Formula	Space group	Case	Theory	Result	experimental value
TaS2	-	sheet	PBEsol	work function 6.0 eV	-
monoclinic IrNiPt₂Si₄	Pm, No. 6	-	PBEsol	density of states within about 0.2 eV of the Fermi level 0.246 states/eV per atom	-
rutile (O₂Ti)	-	-	rSCAN	energy relative to the P3121 structure -129.3 meV/atom	-
monoclinic Br₄Zr	P2/c, No. 13	-	r2SCAN+D3(BJ)	volume 32 Å³ per atom	-
orthorhombic F₄HgMg	Cmmm, No. 65	+0.8% biaxial strain parallel to (100)	PBE	energy relative to the unstrained cell 0.836 meV/atom; mean in-plane stress, positive in tension 1.545 GPa	-
SnMoO4F2	Pmmm	-	PBE	lattice constant a 3.842 Å; lattice constant b 4.141 Å; lattice constant c 7.846 Å; density 4.212 g/cm³; mean distance to the nearest neighbour 1.918 Å; shortest distance from F to its first shell of neighbours 2.071 Å	-
hexagonal HfMoS₄	P6̄m2, No. 187	biaxially strained by -1.5% in the (0001) plane, cell otherwise fixed	PBE+D3(BJ)	mean distance to the nearest neighbour 2.461 Å; shortest distance from S to its first shell of neighbours 2.427 Å; longest distance from S to its first shell of neighbours 2.494 Å	-
rhombohedral BrClLiNa	R3m, No. 160	at p = 1.5 GPa	PBE	static permittivity 9	-
Na2NBr	P-6m2	-	LDA	density of states within about 0.2 eV of the Fermi level 0.299 states/eV per atom	-
PdHf2	Fm-3m	-	rev-vdW-DF2	volume 22 Å³ per atom	PdHf2 (I4/mmm): volume = 19.48 Å³/atom (diffraction)
tetragonal CoNiSi₂Ti	I4̄m2, No. 119	-	PBE	density of states within about 0.2 eV of the Fermi level 0.787 states/eV per atom	-
orthorhombic AuCd₂NiPb₂	F222, No. 22	-	SevenNet-l3i5 (machine-learned potential)	bulk modulus 57 GPa	-
Li2O	Fm-3m	-	HSE06	computed smallest direct gap 7.115 eV	-
orthorhombic Bi₂Na₂O₃Se	Imm2, No. 44	-	PBE	hole mass (harmonic mean over directions) 1.026 m_e	-
monoclinic CoGeNiSi	P2₁, No. 4	biaxially strained by +2% in the (001) plane, cell otherwise fixed	revPBE	density of states within about 0.2 eV of the Fermi level 0.524 states/eV per atom	-
NbWIr6	P-6m2	+2% uniaxial strain along [0001]	CHGNet 0.3.0 (machine-learned potential)	volume 15 Å³ per atom	-